Computed values

According to PBEsol, BeCu2GeS4 (Ama2) (remark: doubtful: it relaxed to a cell whose proportions differ from the given one's by over 8%) has a calculated band-gap energy of 0.39 eV.
According to rev-vdW-DF2, Se (C2/c) has a calculated band-gap energy of 0.41 eV. Experiment gives Se (trigonal) a band gap of 1.8 eV (300 K, direct).
According to r2SCAN, ScBiFe2O6 (R3) (without spin polarization) has a calculated band-gap energy of 0.00 eV.
At the PBEsol level, Ba3Au4In2 (C2/m) (uniaxial [010] strain of -0.8%) shows a calculated band-gap energy of 0.00 eV.
At the OFR2 level, Ta5RuGe2 (P-4m2) shows a calculated band-gap energy of 0.00 eV.
At the HISS level, Mg3SnSeTe3 (R3m) shows a calculated band-gap energy of 0.81 eV.
At the HISS level, V2Se3Te (R3m) shows a calculated band-gap energy of 0.00 eV.
At the HSE06@PBE level, Ba2CdS3 (Pnma) (+5.4% shear strain between [100] and [001]) shows a calculated band-gap energy of 2.99 eV.
At the r2SCAN level, In2GaPAs2 (Pm) shows a calculated band-gap energy of 0.25 eV.
According to WC, Ta2AlC MAX phase (external pressure of 15 GPa) has a calculated band-gap energy of 0.00 eV. Measurements on Ta2AlC (211 MAX phase, P63/mmc) at ambient pressure find a band gap of 0 eV (a metal, no gap).
According to HSE06, LiVBr4 (P2/m) (spins up-up-down) (remark: doubtful) has a calculated band-gap energy of 2.28 eV.
According to LDA, Ca2Sn2SeS3 (I4/mmm) has a calculated band-gap energy of 0.00 eV.
At the DD-RSH-CAM level, C7H6N4S (P-1) shows a calculated band-gap energy of 4.36 eV.
At the PBEsol level, KNaSr2Cl6 (R3) (uniaxial [11-20] strain of +0.75%) shows a calculated band-gap energy of 5.27 eV.
According to MS2, hexagonal close-packed Zn has a calculated band-gap energy of 0.00 eV. In experiments on it, the band gap is 0 eV (a metal, no gap).
According to HSE06, WSiO4 (I4_1md) (I41md site ordering) has a calculated band-gap energy of 1.83 eV.
At the vdW-DF2 level, Pb2SnZn2Te5 (R3m) shows a calculated band-gap energy of 0.00 eV.
According to PBEsol+DMFT, Mn3Fe3Co2Ni2 (P4mm) (biaxial ε_∥ = -1.5%, (001) plane) has a calculated band-gap energy of 0.00 eV.
According to GW (G0W0 from r2SCAN), Mg3BN3 (P4/mmm) (biaxial ε_∥ = -0.75%, (100) plane) has a calculated band-gap energy of 1.63 eV.
According to r2SCAN, In2GaAs3 (C2/m) (external pressure of 4 GPa) has a calculated band-gap energy of 0.00 eV.
At the vdW-DF-cx level, C13H16Ru (P2_12_12_1) shows a calculated band-gap energy of 3.20 eV.
According to evGW0@PBEsol, Cs2SiF6 (Fm-3m) (biaxial ε_∥ = -2%, (111) plane) has a calculated band-gap energy of 11.53 eV.
At the HSE06 level, YWN3 (C2/m) shows a calculated band-gap energy of 1.29 eV.
According to HSE06, VCoGe (I4mm) has a calculated band-gap energy of 0.00 eV.
According to SCAN, MnAu4CuGa2 (P4/mmm) (remark: not the ground state) has a calculated band-gap energy of 0.00 eV.
According to PBEsol, TaTi3P4 (C2) (external pressure of 8 GPa) has a calculated band-gap energy of 0.00 eV.
At the HSE06 level, SnZr2Se3Te3 (P3m1) shows a calculated band-gap energy of 0.00 eV.
At the M06-SX level, Pb3Cd3SSe5 (P3m1) shows a calculated band-gap energy of 1.13 eV.
At the HSE06 level, Cs2InF5 (P4/mmm) (biaxial ε_∥ = -1.5%, (001) plane) shows a calculated band-gap energy of 7.04 eV.
At the HSEsol level, Ti6PdSn (P3) shows a calculated band-gap energy of 0.00 eV.
At the r2SCANh level, K2PbF2I4 (I4/mmm) shows a calculated band-gap energy of 1.22 eV.
According to PBEsol, LaCo (P6_3/mmc) has a calculated band-gap energy of 0.00 eV.